Computed values

orthorhombic CaCoOS [Cmc2<sub>1</sub>], shear strain of +3% between the [010] and [100] directions by vdW-DF-cx -> net magnetic moment μ 0.0 μ_B/atom
monoclinic Co<sub>3</sub>NCl<sub>2</sub>I [Pm] by rVV10 (remark: doubtful: two programs disagree under rVV10) -> net magnetic moment μ 0.2 μ_B/atom
cubic CdEr<sub>3</sub>N [Pm-3m] by LDA (VWN) -> net magnetic moment μ 1.4 μ_B/atom
L21 MnPd<sub>2</sub>Ge by optB86b-vdW -> net magnetic moment μ 1.0 μ_B/atom; vs lab value: saturation moment per atom 0.8 μB (L2_1, additional phase present)
BaSrCaRuO6 [I-4] by DFT (PBEsol) -> net magnetic moment μ 0.2 μ_B/atom
cubic perovskite strontium ferrate(IV) by TM -> net magnetic moment μ 0.7 μ_B/atom; vs lab value: saturation moment per atom 0.7 μB (in a saturating field, 4 K, pulsed-field magnetization along [111])
rhombohedral CoWF<sub>6</sub> [R-3] by optB88-vdW -> net magnetic moment μ 0.1 μ_B/atom
tetragonal LaMn<sub>2</sub>AlGaC [P4mm] by DFT (r2SCAN) (remark: doubtful) -> net magnetic moment μ 0.9 μ_B/atom
cubic MnAu<sub>2</sub>Ga [Fm-3m] by r2SCAN+rVV10 -> net magnetic moment μ 1.0 μ_B/atom
tetragonal MoAg<sub>8</sub> [I4/mmm] by PBEsol+SOC -> net magnetic moment μ 0.4 μ_B/atom
tetragonal Ti<sub>3</sub>RuCd<sub>2</sub> [P4/mmm] by AM05 -> net magnetic moment μ 0.0 μ_B/atom
trigonal Co<sub>2</sub>AgAl [P3m1] by r2SCAN+rVV10 -> net magnetic moment μ 0.9 μ_B/atom
trigonal Mo<sub>3</sub>SSe<sub>3</sub>Te<sub>2</sub> [P3m1], cell parameters taken from Zr<sub>3</sub>SSe<sub>3</sub>Te<sub>2</sub> by hybrid DFT (HSE06) -> net magnetic moment μ 0.2 μ_B/atom
ZnV2O4 [Fd-3m] by DFT-LDA (remark: not the ground state) -> net magnetic moment μ 0.6 μ_B/atom
trigonal NaFeO<sub>6</sub>Cl [P312] by LDA+U -> net magnetic moment μ 0.2 μ_B/atom
cubic Ba<sub>2</sub>CrTaO<sub>6</sub> [Fm-3m] by PBEsol+SOC (remark: not the ground state) -> net magnetic moment μ 0.3 μ_B/atom